{"compound": "AuInPd2", "space_group": "P4mm", "method": "DFT-LDA", "density of states within about 0.2 eV of the Fermi energy [states/eV per atom]": 0.367}
{"compound": "Eu4PtPd", "space_group": "C2/m", "method": "LDA+U", "density of states within about 0.2 eV of the Fermi energy [states/eV per atom]": 0.371, "spin polarization around the Fermi energy [%]": 18.14, "maximum local spin moment [μ_B]": 6.762}
{"compound": "SrLa2Cu", "space_group": "P4mm", "system": "at the lattice parameters of SrLa2Ag", "method": "PBEsol+D3(BJ)", "density of states within about 0.2 eV of the Fermi energy [states/eV per atom]": 1.117, "average v_F [10⁵ m/s]": 2.729}
{"compound": "CaIn3", "space_group": "Pm-3m", "method": "HSE06 hybrid DFT", "density of states within about 0.2 eV of the Fermi energy [states/eV per atom]": 0.393, "average v_F [10⁵ m/s]": 9.615}
{"compound": "Ti5Ru", "space_group": "Cmmm", "system": "+3% uniaxial strain along [100], other dimensions held", "method": "optB86b-vdW", "density of states within about 0.2 eV of the Fermi energy [states/eV per atom]": 1.306}
{"compound": "RhIn2", "space_group": "Fm-3m", "method": "LAK", "density of states within about 0.2 eV of the Fermi energy [states/eV per atom]": 0.519, "average v_F [10⁵ m/s]": 8.602}
{"compound": "Ti4C5", "space_group": "I4/m", "method": "TM", "density of states within about 0.2 eV of the Fermi energy [states/eV per atom]": 0.381}
{"compound": "VFeP", "space_group": "P6_3/mmc", "method": "DFT-LDA", "density of states within about 0.2 eV of the Fermi energy [states/eV per atom]": 1.087}
{"compound": "CrIrTe", "space_group": "Cmcm", "method": "r2SCAN+rVV10", "density of states within about 0.2 eV of the Fermi energy [states/eV per atom]": 0.350}
{"compound": "ZrCuSn", "space_group": "P6_3mc", "system": "biaxially strained by +1% in the (0001) plane", "method": "DFT-LDA", "density of states within about 0.2 eV of the Fermi energy [states/eV per atom]": 0.378}
{"compound": "TaZrTi2N4", "space_group": "Pmm2", "method": "HSE12+SOC", "density of states within about 0.2 eV of the Fermi energy [states/eV per atom]": 0.316}
{"compound": "hexagonal iron germanide", "space_group": "P6/mmm", "system": "+3% (10-10) biaxial strain, out-of-plane dimension fixed", "method": "DFT (PBEsol)", "density of states within about 0.2 eV of the Fermi energy [states/eV per atom]": 0.822, "spin polarization around the Fermi energy [%]": -47.20, "maximum local spin moment [μ_B]": 1.585, "E(ε) − E(0) [meV per atom]": 26.64, "⟨σ_∥⟩ (tension positive) [GPa]": 9.699, "observed": "unstrained FeGe (P6/mmm): ordered moment = 1.7 μB (for Fe, roughly)"}
{"compound": "HfTiSe2Te2", "space_group": "P3m1", "method": "r2SCAN+SOC", "density of states within about 0.2 eV of the Fermi energy [states/eV per atom]": 0.286}
{"compound": "alpha-tungsten carbide", "system": "under uniaxial strain of +1.6% in the [0001] direction", "method": "rev-vdW-DF2", "density of states within about 0.2 eV of the Fermi energy [states/eV per atom]": 0.131, "E(ε) − E(0) [meV per atom]": 7.337, "uniaxial stress σ (positive in tension) [GPa]": 14.06}
{"compound": "BaBe2Sb2", "space_group": "I4/mmm", "method": "mBEEF", "density of states within about 0.2 eV of the Fermi energy [states/eV per atom]": 0.041}
{"compound": "Ta5Pt", "space_group": "Cmmm", "method": "HSE06 hybrid DFT", "density of states within about 0.2 eV of the Fermi energy [states/eV per atom]": 0.641}
{"compound": "NiPtAl2", "space_group": "P4/mmm", "method": "AM05", "density of states within about 0.2 eV of the Fermi energy [states/eV per atom]": 0.415, "average v_F [10⁵ m/s]": 6.574}
{"compound": "Ba2SrIn", "space_group": "P4/mmm", "method": "rev-vdW-DF2", "density of states within about 0.2 eV of the Fermi energy [states/eV per atom]": 0.997, "average v_F [10⁵ m/s]": 2.683, "isotropic shear modulus μ (Hill approximation) [GPa]": 9.05, "E_Hill [GPa]": 22.34, "C11 [GPa]": 26.61, "C12 [GPa]": 7.86}
{"compound": "PdAl2", "space_group": "I4/mmm", "method": "optPBE-vdW", "density of states within about 0.2 eV of the Fermi energy [states/eV per atom]": 0.225, "average v_F [10⁵ m/s]": 10.35, "total energy with respect to the Fm-3m structure [meV per atom]": 62.18}
{"compound": "FeRh3Al2", "space_group": "P4/mmm", "system": "under uniaxial strain of +3% in the [100] direction", "method": "DFT (PBEsol)", "density of states within about 0.2 eV of the Fermi energy [states/eV per atom]": 0.542, "spin polarization around the Fermi energy [%]": -59.80, "maximum local spin moment [μ_B]": 3.182, "E(ε) − E(0) [meV per atom]": 5.841, "uniaxial stress σ (positive in tension) [GPa]": 4.166}
{"compound": "β-MoGe2", "space_group": "I4/mmm", "system": "-1.6% uniaxial strain along [001]", "method": "r2SCAN meta-GGA", "density of states within about 0.2 eV of the Fermi energy [states/eV per atom]": 0.122, "E(ε) − E(0) [meV per atom]": 4.285, "uniaxial stress σ (positive in tension) [GPa]": -6.023}
{"compound": "V", "space_group": "Fd-3m", "method": "DFT-LDA", "density of states within about 0.2 eV of the Fermi energy [states/eV per atom]": 1.482}
{"compound": "InAl3N3P", "space_group": "Amm2", "system": "at the lattice parameters of GaAl3N3P", "method": "DFT-LDA", "density of states within about 0.2 eV of the Fermi energy [states/eV per atom]": 0.094}
{"compound": "Ir2ZnAl", "space_group": "P4/mmm", "method": "r2SCAN-L", "density of states within about 0.2 eV of the Fermi energy [states/eV per atom]": 0.215}